Calculations on TiNb2Mo (space group Fm-3m) with DFT (PBEsol) yield a mean density of states in a window of roughly ±0.2 eV centred on EF of 1.452 states/eV per atom and a ⟨vF⟩ of 4.568 10⁵ m/s.

Calculations on a (100) thin film of ordered Sc0.2In0.8N (film thickness ~7 Å, {310}-oriented with respect to the parent cubic axes) with v2-sregTM yield a work function Φ of 4.44 eV.

With r2SCAN meta-GGA, we obtain for La3CoAl3Sn2 (space group P-62m) a calculated band gap of 0.00 eV.

Calculations on a neutral Ru-on-Hf antisite (8-fold site) in Hf3Ru4Fe (space group P4/mmm) (32-atom cell) with r2SCAN meta-GGA yield a mean density of states in a window of roughly ±0.4 eV centred on EF of 0.427 states/eV per atom, a spin polarisation in the vicinity of the Fermi level of 9.74 %, a net spin magnetic moment per cell of 18.79 μ_B and a maximum local spin moment of 3.491 μ_B.

Experimentally, Mg0.25Zn0.75S (alloy, P63mc) has a band gap of 3.95 eV (film, 300 K, optical transmission). Calculations on a gold atom occupying a magnesium lattice site in ordered Mg0.25Zn0.75S (space group I-42m) (on 1 of 4 sublattice sites) with r²SCAN0 yield a calculated largest Eg near the Fermi energy of 2.532 eV, a calculated electronic gap between occupied and empty levels of 0.000 eV and a maximum local spin moment of 0.250 μ_B.

With MACE-MPA-0 (machine-learned potential), we obtain for an aluminum atom occupying a cadmium lattice site in Cs2Cd2AsBi (space group P4mm) (on 1 of 8 sublattice sites) a substitution energy of 0.13 eV.

Calculations on ScTiNi (001) (space group Pnma) (11.0-Å-thick slab) with r²SCAN+rVV10 yield a work function Φ of 3.02 eV.

With HSE06 hybrid DFT, we obtain for a chlorine atom occupying a selenium lattice site (next to 1 Mo and 2 V) in MoVSe4 (space group Pmma) (doped with 6.25% chlorine) (remark: doubtful) a net spin magnetic moment per cell of 2.999 μ_B and a maximum local spin moment of 1.425 μ_B.

Calculations on BeCdHgTe3 (010) (space group Cm) (8.7-Å-thick slab) with HISS+SOC yield an ionisation energy of 5.71 eV.

With DFT (PBEsol), we obtain for Ni6TiSi2Ge2 (space group Amm2) a volume of 12.1 Å³ per atom.

Calculations on InAlSe3 (space group Cc) with r2SCAN meta-GGA yield a volume of 27.5 Å³ per atom.

With r2SCAN meta-GGA, we obtain for the (100) surface of WRh8 (space group I4/mmm) (8.1 Å film) a work function Φ of 4.35 eV.

Calculations on Ru2AuAl3 (110) (space group P4/mmm) (4.3-Å-thick slab) with HSE06 hybrid DFT yield a work function Φ of 4.69 eV.

Calculations on a neutral vacancy on the zinc sublattice in VPd9Zn2 (space group P4/mmm) (48-atom simulation cell) with r2SCAN meta-GGA yield a mean outward NN displacement Δr around the defect of -0.006 angstrom and a maximum atomic displacement in the host lattice of 0.022 angstrom.

Calculations on Cr12CoRu3 (space group Fm-3) with DFT (PBEsol) yield a mean density of states in a window of roughly ±0.4 eV centred on EF of 1.304 states/eV per atom and a mixing energy relative to Cr3Ru and Cr3Co in the Pm-3n structure of 2.861 meV atom⁻¹.

Calculations on Ta2Pt4Ni3 (space group C2/m) with SG4 yield a mean density of states in a window of roughly ±0.2 eV centred on EF of 0.778 states/eV per atom.